Simulation summary

PbZn4SeTe4 (space group R3m) by DFT-r2SCAN → theoretical lowest direct band-gap energy E$_{dir}$ 1.015 eV
wurtzite aluminum antimonide by GW (G0W0@PBEsol) → theoretical lowest direct band-gap energy E$_{dir}$ 1.556 eV; vs experimental value: AlSb (F-43m): smallest direct gap = 2.3 eV (300 K)
As2 B5 P3 (space group R3m), +3% uniaxial strain along [0001] by DFT-HSE06 → theoretical lowest direct band-gap energy E$_{dir}$ 3.455 eV
PbSnO2 (space group Pma2), +2% biaxial strain in the (001) plane, other dimensions held by PBE0@PBE (remark: doubtful: the k-points may have missed a band edge, or a crossing of bands) → theoretical lowest direct band-gap energy E$_{dir}$ 3.465 eV
La2 Lu1 O6 Y1 (space group P3m1), at 3 GPa by DFT-PBE → theoretical lowest direct band-gap energy E$_{dir}$ 3.591 eV
GaN (space group Fmm2) by HSE06@PBE → theoretical lowest direct band-gap energy E$_{dir}$ 2.876 eV; vs experimental value: GaN (P63mc): band gap = 3.3 eV (298 K)
Ge1 O8 Si2 Sn1 (space group P1), -1.5% biaxial strain in the (001) plane by DFT-r2SCAN → theoretical lowest direct band-gap energy E$_{dir}$ 3.846 eV
tin carbide (space group P6$_{3}$mc), at 4 GPa by LDA (VWN) → theoretical lowest direct band-gap energy E$_{dir}$ 1.071 eV
aluminum sulfide (space group Cc) by HSE06@PBE → theoretical lowest direct band-gap energy E$_{dir}$ 3.917 eV; vs experimental value: Al2S3 (P61): band gap = 4.1 eV
MoO3-II (space group P21/m), +0.8% uniaxial strain along [010] by HSE06@PBE → theoretical lowest direct band-gap energy E$_{dir}$ 4.273 eV; vs experimental value: MoO3 (orthorhombic alpha-MoO3, Pnma): smallest direct gap = 3.2 eV (nanostructure, diffuse reflectance spectroscopy)
hafnium titanate (space group Pc), -1.5% uniaxial strain along [001] by DFT-PBEsol → theoretical lowest direct band-gap energy E$_{dir}$ 3.421 eV
Ge1 I3 Tl1 (space group P2$_{1}$/m) by HSE06@PBE → theoretical lowest direct band-gap energy E$_{dir}$ 2.716 eV
Cd3 S3 Se1 Zn1 (space group Pm) by DFT-HSE06 → theoretical lowest direct band-gap energy E$_{dir}$ 2.239 eV
cesium zirconium chloride (space group Fm-3m) by HSE06@PBE → theoretical lowest direct band-gap energy E$_{dir}$ 5.413 eV; vs experimental value: Cs2ZrCl6 (Fm-3m): optical gap = 4.77 eV (nanostructure, UV-visible absorption onset)
In1 Li5 N2 Te1 (space group P4/mmm) by rSCAN → theoretical lowest direct band-gap energy E$_{dir}$ 1.336 eV
Cd2 O4 Sn1 Zn1 (space group Amm2), at 4 GPa by PBE+D3(BJ) (remark: doubtful: the gap is so narrow that the bands may be crossed or inverted) → theoretical lowest direct band-gap energy E$_{dir}$ 1.615 eV